Simulation summary

- VS2 (P-3m1): PBE+D3(BJ) wavenumber of the lowest-lying optical phonon at the Brillouin zone centre (negative if imaginary) 256.3 cm⁻¹
- SnCdSTe (R3m): DFT-PBE C11 64.60 GPa, C12 30.21 GPa, C13 11.08 GPa, C33 15.08 GPa, C44 0.57 GPa
- AlBN2 (P3m1): DFT-r2SCAN theoretical minimum direct band gap 5.367 eV
- InAlSbAs (Pmm2): DFT-r2SCAN theoretical minimum direct band gap 0.573 eV
- SnSiO4 (Pmmm), under 10 GPa pressure: DFT-PBEsol theoretical band-gap energy 2.23 eV
- GeSi2O6 (C222), under 6 GPa pressure: PW91 (remark: doubtful) hole effective mass (harmonic mean over directions) 2.577 mₑ
- PbBi (Fm-3m): DFT-PBEsol (remark: doubtful: the k-mesh, or the interpolation on it, may be too coarse) electronic density of states near the Fermi level (within about 0.2 eV) 0.778 states/eV per atom, average v_F 12.36 10⁵ m/s
- Li2ClF (P4/mmm), +3% uniaxial strain along [100]: PBE+D3(BJ) (remark: doubtful) wavenumber of the lowest-lying optical phonon at the Brillouin zone centre (negative if imaginary) -227.5 cm⁻¹
- rutile (TiO2), +3% isotropic strain within the (100) plane: WC theoretical band-gap energy 1.76 eV [lab value: unstrained TiO2 (rutile, P42/mnm): band gap 3.0 eV]
- Mo6PtAl (P-4m2): SevenNet-0 (machine-learned potential) C44 51.18 GPa
- Pb2C (Imm2), under 4 GPa pressure: DFT-PBEsol (remark: doubtful) lattice constant b 12.48 Å, unit-cell edge length c 6.013 Å
- Fe2Co6NiSi3 (I4/mmm), +1% [100] uniaxial strain: DFT-PBEsol unit-cell edge length c 16.30 Å, crystal density 7.963 g/cm3, average nearest-neighbour interatomic distance 2.376 Å, shortest Co–neighbor distance in the first coordination shell 2.358 Å, longest Co bond length in the first coordination shell 2.790 Å, mean lateral strain ε_lat -0.352 %
- TaW5 (Cmmm): DFT-PBEsol electronic density of states near the Fermi level (within about 0.2 eV) 0.390 states/eV per atom
- hexagonal TaB2: DFT-PBE formation energy -0.65 eV/atom [lab value: formation enthalpy -209.3 kJ/mol (298 K)]
- IrNi3Si2 (P-3m1): PET-OMat-S (machine-learned potential) C44 59.78 GPa
- Cu2CoSiS4 (I-42m), +1.6% biaxial strain in the (001) plane, other dimensions held: DFT-r2SCAN magnetization M 0.00 Bohr magnetons per atom
- Pb3SnHf2O9 (P4/mmm): MACE-MPA-0 (machine-learned potential) formation energy -2.31 eV/atom
- rhombohedral Sb (R-3m): CHGNet 0.3.0 (machine-learned potential) cell volume per atom 30.7 Å³/atom [lab value: volume 29.96 Å³/atom (4 K, diffraction)]
- fcc K: PBE+D3(BJ) (remark: doubtful: the k-mesh, or the interpolation on it, may be too coarse) electronic density of states near the Fermi level (within about 0.2 eV) 0.762 states/eV per atom, average v_F 8.051 10⁵ m/s
- Sr3MnIrO6 (R-3c): PBE+U magnetization M 0.36 Bohr magnetons per atom
- CdMnTi2O6 (R3), +1.5% isotropic strain within the (0001) plane: DFT-PBE strain perpendicular to the (0001) plane -1.315 %
- W3Co2Ni (P-3m1): DFT-r2SCAN (remark: doubtful: it includes the strain energy of another functional's geometry) formation energy 0.20 eV/atom
- Hg2ClI (I4mm), +3% uniaxial strain along [110]: SevenNet-0+D3(BJ) (machine-learned potential) E_strain 2.011 meV/atom, uniaxial stress σ (positive in tension) 0.646 GPa
- BiNbO4 (P-4m2): vdW-DF-C09 hole effective mass (harmonic mean over directions) 0.659 mₑ